Computed values

## BaCuH (space group P63/mmc)
r²SCAN results
modulus of elasticity in shear: 13 GPa
elastic modulus (E): 35 GPa

## ZnSc5GaAl4O16 (space group P2/m)
r²SCAN results
compression modulus: 194 GPa

## PdV2O6 (space group P-1)
r2SCAN+U results
heat of formation: -1.9 eV per atom

## GeNi12Sn2Zn9 (space group Cm)
r²SCAN results
compression modulus: 163 GPa

## Pt3Bi4 (space group P-3m1)
r2SCAN+D4 results
net spin moment: 0.0 μB/atom

## HfSiTe (space group P4/nmm)
vdW-DF-cx results
theoretical E_gap: 0.0 eV

## Li14N13Zn12 (space group P1)
r²SCAN results
heat of formation: -0.4 eV per atom

## CaGe2Li4N6Sr2 (space group Cm), site: Sr
an estimate of Ce³⁺'s light (PBEsol ΔSCF and a learned potential's force constants, scaled to measurement) results
estimated Ce³⁺ 5d→4f emission energy: 2.11 eV

## SnTe (space group P213)
r2SCAN+rVV10 results
density: 6.23 g/cc
signed distance to the hull of all other phases (positive above): 36 meV/atom
cohesive energy per atom: 3.23 eV per atom
experiment: SnTe (Fm-3m): density = 6.15 g/cm³ (solid at the melting point), cohesive energy = 568 kJ/mol (heats of formation)

## orthorhombic GeSe
vdW-DF3-opt2 results
average volume per atom: 23 Å3/atom
experiment: volume = 22.91 Å³/atom (diffraction)

## Mg8Ni7RuRh8In8 (space group I-4m2)
r²SCAN results
theoretical E_gap: 0.0 eV

## S19Ti18 (space group Cm)
r²SCAN results
compression modulus: 138 GPa

## MnFe4Ga (space group P-1)
r²SCAN results
ΔE for the lowest-energy site swap of two unlike atoms: -0.02 eV

## SnTeY2 (space group R-3m)
r²SCAN results
heat of formation: -1.3 eV per atom

## PaV26 (space group Im-3m), (211) surface plane
r²SCAN results
surface energy: 2.6 J/m^2

## H2KO4V (space group Fdd2)
r²SCAN results
density: 2.41 g/cc
signed distance to the hull of all other phases (positive above): 18 meV/atom
cohesive energy per atom: 4.66 eV per atom

## CaHf3N5Y (space group R3m)
r²SCAN results
compression modulus: 210 GPa

## BBe8N4O6P (space group P21)
r2SCAN+rVV10 results
compression modulus: 246 GPa

## Ta2Co5Rh (space group P4/mmm), (201) surface
r²SCAN results
E_vac − EF: 4.9 eV

## Pb2TiO6 (space group Pbcn)
r2SCAN+rVV10 results
heat of formation: -1.8 eV per atom

## BeB12H10 (space group C2/c)
r²SCAN results
density: 1.18 g/cc
signed distance to the hull of all other phases (positive above): -11 meV/atom
cohesive energy per atom: 4.62 eV per atom

## monoclinic CoSb2, (100) surface plane, no spin
r²SCAN results
E_vac − EF: 4.6 eV

## AlGe2Si3Zr3 (space group Cmcm), (132) surface plane
r²SCAN results
E_vac − EF: 4.1 eV

## Ga2Ge2KN2Th2 (space group P-3m1), (0001) surface plane
r2SCAN+rVV10 results
E_vac − EF: 2.7 eV

## CoFe2Pt (space group P4/mmm), neutral Fe vacancy (VFe)
r²SCAN results
vacancy-induced change in total magnetic moment: 3.21 μB

## AlFO4W (space group C2/c), interstitial H atom (H_i)
r2SCAN, against HSE06's band edges results
defect acceptor level above the valence band edge: 4.68 eV
ΔE_form(H_i, q = +1, EF = E_VBM) for a H2 gas reservoir: -2.37 eV

## Bi15F32O8Sb (space group P1)
r2SCAN+rVV10 results
density: 8.68 g/cc
cohesive energy per atom: 4.04 eV per atom

## BCTi2 (space group P21/m)
r²SCAN results
heat of formation: -0.9 eV per atom

## C11Sc4Ti9 (space group R-3m)
r²SCAN results
modulus of elasticity in shear: 80 GPa
elastic modulus (E): 206 GPa

## HfRhAs (space group P63mc)
r²SCAN results
heat of formation: -1.0 eV per atom

## Hf2W3Al (space group R-3m), (11-23) surface
r²SCAN results
E_vac − EF: 3.9 eV

## Be2MgP2 (space group P-3m1), elements: metals
r²SCAN results
ΔE for the lowest-energy site swap of two unlike atoms: 2.24 eV